formula & symmetry & system & theory & result & observed \\
\hline
MnPt6Cu(111) slab & No. 225 & - & RPBE & C adsorption energy (RPBE) 1.89 eV & - \\
chalcopyrite LiGaTe2 & I-42d & - & HSE06 & computed smallest direct gap 2.56 eV; computed band gap in the presence of spin-orbit coupling 2.21 eV & band gap 2.31 eV (chalcopyrite), band gap 2.41 eV \\
NiRhAl2 & No. 123 & - & r2SCAN & shear modulus 90 GPa; E 234 GPa & - \\
Ti2V3C4 & No. 12 & sulfur dissolved at low concentration & r2SCAN & solution energy of S on the C site 0.01 eV; solution energy of S on the C site at saturation 2.74 eV; S_C defect relaxation volume ΔV_rel 9.7 Å^3 & - \\